DFT results

Formula & Space group & Case & Theory & Result \\
\hline
Cd2 Mg1 O8 P2 & P-1 & - & HSE06 hybrid DFT & a-axis lattice thermal conductivity at 300 K (BTE, HSE06) 2.95 W/m-K; phononic thermal conductivity κ$_{ph}$ parallel to the crystallographic b axis at 300 K from the BTE at the HSE06 level 3.06 W/m-K; c-axis lattice thermal conductivity at 300 K from the Boltzmann transport equation with HSE06 2.52 W/m-K; Λ$_{50}$ at 300 K (phonon BTE, HSE06) 23.5 nm; average isotopically pure lattice thermal conductivity at 300 K (BTE, HSE06) 2.94 W/m-K; fraction of the scattering of heat-carrying phonons arising from four-phonon (4ph) processes in an HSE06 Boltzmann transport calculation at 300 K 8.9 % \\
Ca1 Hg2 S1 Se2 & Cmc2$_1$ & - & DD-r2SCANH with spin-orbit coupling & DD-r2SCANH minimum direct gap minus fundamental gap 0.00 eV \\
Cu2BeGeSe4 & I-4 & temperature: 600, bands: hse06, carriers: electrons, doping: 19 & perturbation theory (r2SCAN) & high-frequency dielectric constant used as input to AMSET 10.4 \\
YPS & Pnma & (001) surface & r2SCAN meta-GGA & ionization potential (IP) 5.69 eV \\
In4 Sb1 Te3 & I4/mmm & - & Meep, on r2SCAN+rVV10 & wire-grid polarisation extinction ratio for 248 nm light 21.2 dB; transmission of the wire grid at 248 nm 47 % \\
Mg2 Os1 Y3 & Cmmm & - & the Boltzmann equation for a metal (r2SCAN, scaled by Ziman's formula, with PBEsol's spin-orbit correction) & phonon contribution to the resistivity at 77 K from Ziman's formula with the r2SCAN functional and any spin-orbit coupling (SOC) correction 6.28 uOhm cm \\
Cu2 S3 Si1 Te1 Zn1 & Cm & - & r2SCAN+rVV10 & largest longitudinal-mode acousto-optic figure of merit 5.27 10⁻¹⁵ s³/kg; maximum Brillouin figure of merit n⁷p²/(ρv) 407.4 10⁻⁹ m² s/kg; pressure coefficient of the mean refractive index 1.13 10⁻³ per GPa; largest stress-optical coefficient 33.7 per TPa \\
Ca1 Zn1 & Cmcm & pH: 7 & a Pourbaix diagram (r2SCAN, with tabulated energies of ions and oxides) & energy above the Pourbaix hull at pH = 7 and E = 1.23 V 5.36 eV per atom; dissolved plus gaseous atom fraction on an O- and H-free basis (pH = 7, E = 1.23 V) 100 %; volume of oxygen-bearing solid decomposition products relative to the original volume at 1.23 V and pH 7 0.0 \\
Mg2 P2 Sr1 & P-3m1 & - & r2SCAN meta-GGA & cell volume per atom 23.1 A^3/atom \\
rock salt yttrium nitride & Fm-3m & - & r2SCANh, of the electrons alone, at long wavelengths & birefringence Δn 0.000; refr. index 2.871 \\
Mg1 O3 Sn2 & Pnma & - & r2SCAN meta-GGA & lattice thermal conductivity along the most conductive direction at 300 K (BTE, r2SCAN) 6.34 W/m-K \\
Au2 Ba1 Sr2 & R-3 & (2-1-16) surface plane & r2SCAN meta-GGA & work function 2.52 eV \\